DFT results

[r2SCAN+rVV10] Ca2AlTaO6 (P2_1/c, #14): formation energy = -3.43 eV per atom
[PBEsol] beta-K2SO4-type Ba2SiO4: formation energy = -3.08 eV per atom [measured: formation enthalpy = -2287.8 kJ/mol (298 K)]
[PET-OMat (a learned potential that was trained on PBE), at its own relaxed structure and not DFT's] L21 Co2TiSn: formation energy = -0.38 eV per atom [measured: formation enthalpy = -0.398 eV/atom (powder, 298 K, high-temperature direct synthesis calorimetry)]
[PBE] rock-salt BaS (Fm-3m): formation energy = -2.13 eV per atom [measured: formation enthalpy = -465 kJ/mol (293 K)]
[r2SCAN+rVV10, corrected for spin-orbit coupling] mullite-type Bi2Fe4O9: formation energy = -1.54 eV per atom
[revPBE] Sr(NO3)2 (Pa-3, #205): formation energy = -0.96 eV per atom [measured: formation enthalpy = -975.6 kJ/mol, or -1.123 eV/atom (298 K)]
[vdW-DF2] Eu2ZnGe2OS6 (P-42_1m, #113): formation energy = -1.34 eV per atom
[HSEsol] H4B2O4 (P2_1/c, #14): formation energy = -1.46 eV per atom [measured: H4B2O4 (phase not stated): formation enthalpy = -1.455 eV/atom (single crystal, 298 K, reaction calorimetry)]
[LAK] Zr2Ag (I4/mmm, #139): formation energy = -0.02 eV per atom
[SCAN] enargite-type Cu3PS4: formation energy = -0.37 eV per atom
[optB88-vdW] chalcopyrite CuInS2 (I-42d): formation energy = -0.55 eV per atom [measured: formation enthalpy = -221.7 kJ/mol, or -0.5744 eV/atom]
[optB86b-vdW] CaAl4O7 (C2/c, #15): formation energy = -3.22 eV per atom [measured: formation enthalpy = -4025.8 kJ/mol (298 K)]
[r2SCAN+D3] Nd3Ga3Ge2O10S3 (P-62c, #190): formation energy = -2.39 eV per atom
[BEEF-vdW] CsLaP4O12 (P2_1, #4): formation energy = -2.47 eV per atom
[HSEsol] trogtalite (CoSe2): formation energy = -0.44 eV per atom [measured: formation enthalpy = -92.5 kJ/mol (298.15 K, from cell measurements at 343 to 431 K, electrochemical cell)]
[B3LYP] α-MgH2 (P4_2/mnm, #136): formation energy = -0.33 eV per atom [measured: formation enthalpy = -74.6 kJ/mol]